Simulation summary

Formula & Symmetry & System & Functional & Result & experiment \\
\hline
Mn$_2$VI$_6$ & Pnnm, #58 & - & HSE06 & formation energy per atom -0.93 eV per atom & - \\
WP$_2$Se$_7$ & P$\bar{1}$, #2 & - & r2SCAN+rVV10 & calculated lowest direct bandgap 0.59 eV & - \\
Co$_2$MnGe & Fm$\bar{3}$m, #225 & - & r2SCAN & formation energy per atom -0.27 eV per atom & formation enthalpy = -127 kJ/mol (give or take 0.031, at 298 K, by direct synthesis calorimetry) \\
In13P11S3 & P3 & (11-20) surface & r2SCAN+rVV10 & surface energy 0.75 J/m2 & - \\
Ba$_4$CuInBi$_4$ & Amm2, #38 & - & r2SCAN & net magnetic moment μ 0.00 μB per atom & - \\
AuSn$_2$SiAs$_3$ & Pc, #7 & - & r2SCAN+rVV10 & mean atomic volume 23.9 A^3/atom & - \\
cubic BaF2 & Fm-3m & - & r2SCAN & formation energy per atom -4.18 eV per atom & formation enthalpy = -1207.6 kJ/mol (298 K) \\
CaCdVO$_3$Te & P1, #1 & - & r2SCAN & mean atomic volume 18.3 A^3/atom & - \\